[PBE] WPt3 (space group I4/mmm), -0.75% biaxial strain in the (001) plane (remark: without LO-TO splitting): highest-frequency Γ mode without LO–TO splitting = 183 1/cm
[SevenNet-l3i5 (machine-learned potential)] HfGe2SiO8 (space group P3) (remark: without LO-TO splitting): highest-frequency Γ mode without LO–TO splitting = 1093 1/cm
[r²SCAN] antiperovskite Ca3NBi (space group Pm-3m) (remark: without LO-TO splitting): highest-frequency Γ mode without LO–TO splitting = 311 1/cm
[PBEsol] ZrCu2Ag (space group Fm-3m) (remark: without LO-TO splitting): highest-frequency Γ mode without LO–TO splitting = 215 1/cm
[PBE] layered alpha-LiAlO2, -1.2% biaxial strain parallel to (0001) (remark: without LO-TO splitting): highest-frequency Γ mode without LO–TO splitting = 720 1/cm
[MACE-MPA-0 (machine-learned potential)] Hg2AsBr (space group P3m1) (remark: without LO-TO splitting): highest-frequency Γ mode without LO–TO splitting = 186 1/cm
[Tersoff (force field)] ordered Ge0.375Si0.625 (space group Pmm2) (remark: without LO-TO splitting): highest-frequency Γ mode without LO–TO splitting = 510 1/cm
[GFN1-xTB (tight binding)] InGaAlP3 (space group P3m1), -1.5% uniaxial strain parallel to [1-100] (remark: without LO-TO splitting): highest-frequency Γ mode without LO–TO splitting = 390 1/cm
[PET-OMat-S+D3(BJ) (machine-learned potential)] GaAl6As6Sb (space group R3m) (remark: without LO-TO splitting): highest-frequency Γ mode without LO–TO splitting = 385 1/cm
[MACE-MPA-0 (machine-learned potential)] ZrSi (space group Cmmm) (remark: without LO-TO splitting): highest-frequency Γ mode without LO–TO splitting = 310 1/cm
[PBE] ordered Al0.5InGa0.5O3 (space group R3) (remark: without LO-TO splitting): highest-frequency Γ mode without LO–TO splitting = 631 1/cm
[SevenNet-l3i5 (machine-learned potential)] TiTaN2 (space group P3m1) (remark: without LO-TO splitting): highest-frequency Γ mode without LO–TO splitting = 519 1/cm
[PBE] TaB (space group Fm-3m) (remark: without LO-TO splitting): highest-frequency Γ mode without LO–TO splitting = 583 1/cm
[GFN1-xTB (tight binding)] ZrWSe2S2 (space group P3m1) (remark: doubtful: it relaxed to a cell whose proportions differ from the given one's by over 8%; without LO-TO splitting): highest-frequency Γ mode without LO–TO splitting = 377 1/cm
[PBEsol] marcasite-type RuAs2 (space group Pnnm), under biaxial strain of +2.4% in the (001) plane, other dimensions fixed (remark: without LO-TO splitting): highest-frequency Γ mode without LO–TO splitting = 280 1/cm
[PET-OMAD-S (machine-learned potential)] RuPt (space group P4/mmm), -1.6% biaxial strain parallel to (001) (remark: without LO-TO splitting): highest-frequency Γ mode without LO–TO splitting = 210 1/cm
[SevenNet-l3i5 (machine-learned potential)] BiAlO2Te (space group I4mm) (remark: without LO-TO splitting): highest-frequency Γ mode without LO–TO splitting = 564 1/cm
[MACE-MPA-0 (machine-learned potential)] AlNbO4 (space group Pmn21) (remark: without LO-TO splitting): highest-frequency Γ mode without LO–TO splitting = 988 1/cm
[PET-OMat-S (machine-learned potential)] MnFePt6 (space group P4/mmm) (remark: without LO-TO splitting): highest-frequency Γ mode without LO–TO splitting = 199 1/cm
[PBEsol] CaHCl (space group P63/mmc) (remark: without LO-TO splitting): highest-frequency Γ mode without LO–TO splitting = 1091 1/cm
[r²SCAN] HfWO5 (space group Pmma) (remark: without LO-TO splitting): highest-frequency Γ mode without LO–TO splitting = 978 1/cm
[MACE-MPA-0 (machine-learned potential)] LiPdSi2 (space group Cmcm) (remark: doubtful: it relaxed to a cell whose proportions differ from the given one's by over 8%; without LO-TO splitting): highest-frequency Γ mode without LO–TO splitting = 430 1/cm
[GFN1-xTB (tight binding)] SiC7 (space group P-43m) (remark: without LO-TO splitting): highest-frequency Γ mode without LO–TO splitting = 1225 1/cm
[PET-MAD-S 1.6 (machine-learned potential)] In4GaYN6 (space group Cm) (remark: without LO-TO splitting): highest-frequency Γ mode without LO–TO splitting = 618 1/cm
[r²SCAN] ordered Si0.75Sn0.25 (space group P-4m2), +1.6% biaxial strain parallel to (001) (remark: without LO-TO splitting): highest-frequency Γ mode without LO–TO splitting = 444 1/cm
[CHGNet 0.3.0 (machine-learned potential)] CoNiSi4 (space group P4/mmm), at a pressure of 6 GPa (remark: without LO-TO splitting): highest-frequency Γ mode without LO–TO splitting = 295 1/cm
[r²SCAN] WS2, ultrathin sheet, -0.8% in-plane biaxial strain (remark: without LO-TO splitting): highest-frequency Γ mode without LO–TO splitting = 441 1/cm
[BLYP] ZnIn (space group Pmma), on the lattice of MgZn (remark: without LO-TO splitting): highest-frequency Γ mode without LO–TO splitting = 223 1/cm
[r²SCAN] wurtzite GaP, +1.5% biaxial strain parallel to (0001) (remark: without LO-TO splitting): highest-frequency Γ mode without LO–TO splitting = 370 1/cm; vs measured: unstrained GaP (zinc blende, F-43m): highest zone-centre phonon = 367.3 cm⁻¹ (300 K, Raman scattering)
[PBE] diamond cubic Si (space group Fd-3m) (remark: without LO-TO splitting): highest-frequency Γ mode without LO–TO splitting = 501 1/cm; vs measured: highest zone-centre phonon = 523 cm⁻¹ (298 K, Raman scattering)
[PBEsol] anti-Ruddlesden–Popper Ca4As2O (space group I4/mmm) (remark: without LO-TO splitting): highest-frequency Γ mode without LO–TO splitting = 426 1/cm
[PBE] AgCuCl2 (space group R3m), at a pressure of 6 GPa (remark: without LO-TO splitting): highest-frequency Γ mode without LO–TO splitting = 319 1/cm